First-principles data

[r2SCAN] Ca3Al3N5 [P-1]: bulk modulus B0 = 123 GPa
[r2SCAN+rVV10] Cr2SiO4 [Fddd]: phonon mean free path at which the normalized cumulative κL reaches 0.5 (BTE with r2SCAN, T = 300 K) = 55.0 nm, proportion of heat-carrying phonon scattering due to four-phonon interactions in an r2SCAN BTE calculation at 300 K = 8.2 %
[r2SCAN] spinel ZnCo2O4, temperature: 300: lattice thermal conductivity along [001] at 300 K obtained by solving the BTE with r2SCAN force constants = 57.78 W/(m·K)
[r2SCAN] Y6Pt2C [C2/m], (201) surface plane: workfunction = 3.08 eV
[r2SCAN+U] Sr5Cr5O14 [R-3m]: crystallographic density Dx = 5.07 g/cm3, E_compound − E_competing phases = 19 meV per atom, electronic density of states at the Fermi level N(EF) = 0.39 per eV per atom
[r2SCANh] YMoF6 [R-3]: volume = 18.6 Å3/atom
[HSE06+D3] AgCuMgSiTe4 [I-4] (remark: with spin-orbit coupling): E_compound − E_competing phases = 41 meV per atom
[r2SCAN+rVV10] 1T-ZrS2 [P-3m1]: bulk modulus B0 = 38 GPa [measured: bulk modulus = 32.7 GPa (powder, synchrotron XRD without pressure medium)]
[r2SCAN] ordered Ga0.5Al0.5N [Pmc21]: a-axis lattice thermal conductivity at 300 K (r2SCAN, phonon BTE) = 157.15 W/(m·K), component of the lattice thermal conductivity tensor along b at 300 K (DFT-r2SCAN, BTE) = 124.55 W/(m·K), lattice thermal conductivity along [001] at 300 K obtained by solving the BTE with r2SCAN force constants = 124.42 W/(m·K), phonon mean free path at which the normalized cumulative κL reaches 0.5 (BTE with r2SCAN, T = 300 K) = 654.6 nm, average lattice thermal conductivity κL at 300 K without isotope scattering (Boltzmann transport equation, r2SCAN) = 142.69 W/(m·K), proportion of heat-carrying phonon scattering due to four-phonon interactions in an r2SCAN BTE calculation at 300 K = 2.1 %
[r2SCAN+rVV10] CdBiAs [P1]: total magnetic moment per atom = 0.00 Bohr magnetons per atom
[r2SCAN, from the optical spectrum] Pt3Te2 [Cmcm]: plasma frequency ωp of the free electrons = 4.87 eV
[HSE06] MgCdSn2P4 [I-4]: computed band gap Eg = 1.67 eV
[HSE06] BiSb3O9 [P21/m]: volume = 12.7 Å3/atom
[PBEsol] Sc5Rh [C2/m]: total magnetic moment per atom = 0.00 Bohr magnetons per atom
[optB86b-vdW] 4H-PbI2: enthalpy of formation = -0.63 eV atom⁻¹ [measured: PbI2 (P-3m1): formation enthalpy = -175.5 kJ/mol, or -0.6063 eV/atom (standard enthalpy quoted from a thermochemical table)]
[r2SCAN+rVV10] LiGaS2 [Pna21]: shear elastic modulus = 24 GPa, elastic modulus (E) = 62 GPa
[r2SCAN] ordered ZrIn0.8Al0.2 [P4/m], (310) surface plane: surface energy = 1.34 J m⁻²
[r2SCAN] Ca3Ga3Al [C2/m]: crystallographic density Dx = 3.49 g/cm3, E_compound − E_competing phases = 4 meV per atom, cohesive energy (E_coh) = 3.14 eV atom⁻¹, electronic density of states at the Fermi level N(EF) = 0.50 per eV per atom
[r2SCAN] Co4ZnSi3 [R3]: transport spin polarization (negative if minority spins dominate) = 58 %, minimum plasma frequency over all directions = 1.36 eV, ħω_p (largest principal component) = 1.55 eV, ρλ product = 58.6 10⁻¹⁶ Ω m², ρ0λ along the optimal transport axis = 45.6 10⁻¹⁶ Ω m², ρ × λ (worst-case axis) = 68.2 10⁻¹⁶ Ω m²
[r2SCAN+rVV10] Sc3AgO [I4/mcm], (100) surface: workfunction = 2.82 eV
[r2SCAN+rVV10] BaSrZnP2 [Cmc21], (150) surface plane: surface energy = 0.88 J m⁻²
[r2SCAN] Ba4SnO6 [R-3c]: bulk modulus B0 = 83 GPa
[strained cells' stresses (r2SCAN)] Cu2BeGeS4 [I-4], temperature: 600, bands: hse06, carriers: holes, doping: 19: P-wave modulus M as provided to AMSET = 149 GPa
[r2SCAN] YZr2Ru3 [P4/mmm]: ρ(300 K) for 8 nm × 8 nm wire (r2SCAN, SOC-corrected where applicable) = 21.2 μΩ cm, electron Drude lifetime τD at T = 300 K from r2SCAN, with spin–orbit correction if any = 40.2 fs, Ziman resistivity ρe-ph at T = 77 K (r²SCAN plus SOC correction, if any) = 0.68 μΩ cm, ħω_p (r2SCAN, incl. any SOC correction) = 5.19 eV, temperature coefficient of the phonon-limited resistivity at 300 K (r2SCAN, with any spin-orbit correction) = 0.363 % per K, r2SCAN electrical resistivity anisotropy ratio (max/min, including any SOC correction) = 1.07
[r2SCAN] HoPt3 [Pm-3m]: crystallographic density Dx = 18.39 g/cm3, E_compound − E_competing phases = -107 meV per atom, electronic density of states at the Fermi level N(EF) = 0.72 per eV per atom
[r2SCAN+rVV10] Ga2GeTe [P-4m2], (112) surface plane: ionization potential (IP) = 4.94 eV
[r2SCAN+rVV10] Ba6Bi3O [Cmc21]: volume = 45.4 Å3/atom
[perturbation theory (r2SCAN)] ordered MgSe0.75S0.25 [R3m]: ion-clamped dielectric constant passed to AMSET = 4.1
[r2SCAN+DMFT at 600 K with no U on the anions, paramagnetic] Ti4O5 [I4/m]: lowest plasmon energy (DMFT, best-conducting or mean polarization) = 3.37 eV
[r2SCAN] TaNbCu2Al2 [Amm2]: enthalpy of formation = -0.35 eV atom⁻¹
[r2SCAN+rVV10] ZnSiBi2 [P-4m2]: ratio of the second-largest to the largest principal plasma energy = 1, integrated solar absorptance A_sol of an optically flat surface = 58 %, visible light transmittance of a film 10 nm thick = 32 %, plasmonic quality factor −ε1/ε2 at 633 nm = 0.00, optical reflectance for 633 nm light = 37 %, reflectance contrast between polarisations at 633 nm = 2 points
[PBEsol, with HSE06's band energies] ordered Mg0.5Zn0.5Se [P-4m2], carriers: electrons: acoustic-phonon resistivity share ρac/ρ for electrons (nearest 5%) = 0.00 %, electron density-of-states effective mass (HSE06) = 0.17 mₑ